DFT results

Na<sub>3</sub>Ga (space group No. 123) / PET-OMat-S (machine-learned potential) (remark: doubtful: it relaxed to a cell whose proportions differ from the given one's by over 8%) / average volume per atom 28.9 A^3/atom
MoTiCSi (space group R3m) / GGA-PBEsol / average volume per atom 12.8 A^3/atom
Mg<sub>2</sub>Y<sub>6</sub>N (space group No. 225), -1.6% (001) biaxial strain / HSE06 / average volume per atom 26.4 A^3/atom
In<sub>4</sub>AlN<sub>4</sub>Sb (space group No. 160), +2% (0001) biaxial strain / PET-MAD-S 1.6 (machine-learned potential) / average volume per atom 18.1 A^3/atom
HfTi<sub>2</sub>Te<sub>6</sub> (space group No. 162), +2.4% (0001) biaxial strain / rev-vdW-DF2 / average volume per atom 28.5 A^3/atom
phi-AgIn2 (space group I4/mcm) / r²SCAN / average volume per atom 22.4 A^3/atom; vs observed: volume 22.17 Å³/atom (diffraction)
TiSi (space group No. 65), uniaxial strain ∥ [001]: +1.5% / GGA-PBEsol / average volume per atom 14.2 A^3/atom
AsOF (space group No. 9), +1% (100) biaxial strain / HSE06+D3 / average volume per atom 17.7 A^3/atom
In<sub>4</sub>NPAs<sub>2</sub> (space group No. 156), 4 GPa / GGA-PBEsol / average volume per atom 22.8 A^3/atom
TiGa<sub>3</sub> (space group No. 221) / HSE03 / average volume per atom 15.7 A^3/atom; vs observed: TiGa3 (I4/mmm): volume 15.75 Å³/atom (diffraction)
Co<sub>2</sub>NiCu (space group No. 11), uniaxial strain ∥ [100]: -1.5% / PET-OMat-S (machine-learned potential) / average volume per atom 11.0 A^3/atom
HfZr2Se6 (space group P-31c), +1% biaxial strain in the (0001) plane / rev-vdW-DF2 / average volume per atom 25.4 A^3/atom
LiCu<sub>3</sub>ZrTe<sub>4</sub> (space group No. 215) / HSE06 / average volume per atom 26.5 A^3/atom
LiHfPd<sub>2</sub> (space group No. 225) / HSE06 / average volume per atom 16.1 A^3/atom
Pt<sub>5</sub>LiAg<sub>2</sub> (space group No. 139), -3% (001) biaxial strain / GGA-PBEsol / average volume per atom 14.5 A^3/atom
C15H10O2 (space group P-1), at 4.5 GPa / r2SCAN+D3(BJ) / average volume per atom 7.7 A^3/atom; vs observed: C15H10O2 (P-1) at ambient pressure: volume 9.78 Å³/atom (296 K, diffraction)
stannite Cu<sub>2</sub>CdGeSe<sub>4</sub>, -4.5% (100) biaxial strain / PET-OMat-S+D3(BJ) (machine-learned potential) / average volume per atom 22.1 A^3/atom
Cs<sub>2</sub>InCrCl<sub>6</sub> (space group No. 225) / GGA-PBEsol (remark: not the ground state) / average volume per atom 28.9 A^3/atom
ordered ZnSnAs<sub>1.5</sub>P<sub>0.5</sub> (space group No. 5) / PET-OMat-S (machine-learned potential) / average volume per atom 25.5 A^3/atom
Sc<sub>3</sub>CoGaAl<sub>2</sub>SnGe (space group No. 46) / PET-OMat-S (machine-learned potential) / average volume per atom 18.2 A^3/atom
TiTa2Mo5 (space group I4/mmm), -0.8% uniaxial strain along [110] / PET-MAD-S 1.6 (machine-learned potential) / average volume per atom 16.3 A^3/atom
ordered Mg<sub>0.8</sub>Zn<sub>0.2</sub>Se<sub>0.2</sub>Te<sub>0.8</sub> (space group No. 8), +2.25% (001) biaxial strain / r²SCAN / average volume per atom 31.7 A^3/atom
Ta<sub>3</sub>Ti<sub>3</sub>WIr<sub>5</sub> (space group No. 35), 10 GPa / GGA-PBEsol / average volume per atom 14.7 A^3/atom
Mg<sub>2</sub>Ru<sub>3</sub>O<sub>8</sub> (space group No. 12) / HSE06 / average volume per atom 10.8 A^3/atom
W<sub>2</sub>B (space group No. 140), 6 GPa / GGA-PBEsol / average volume per atom 11.9 A^3/atom; vs observed: W2B (I4/mcm) at ambient pressure: volume 12.26 Å³/atom (diffraction)
VFeAs2 (space group Pmc21), spins parallel / r²SCAN (remark: doubtful) / average volume per atom 14.8 A^3/atom
YTi<sub>2</sub>N<sub>3</sub> (space group No. 139), +1% (001) biaxial strain / TM / average volume per atom 11.4 A^3/atom
Ag<sub>2</sub>CdZrSSe<sub>3</sub> (space group No. 38) / MACE-MPA-0 (machine-learned potential) / average volume per atom 28.9 A^3/atom
In2Ga2BAs5 (space group Cm), -2% uniaxial strain along [100] / MACE-MPA-0 (machine-learned potential) / average volume per atom 23.6 A^3/atom
La<sub>3</sub>AsS<sub>3</sub> (space group No. 11), uniaxial strain ∥ [001]: +1.6% / HSE06 / average volume per atom 29.2 A^3/atom
Tl<sub>2</sub>PdO<sub>2</sub> (space group No. 71) / LDA / average volume per atom 16.1 A^3/atom
Ba2Pd4AuSb3 (space group P-4m2) / r²SCAN / average volume per atom 24.0 A^3/atom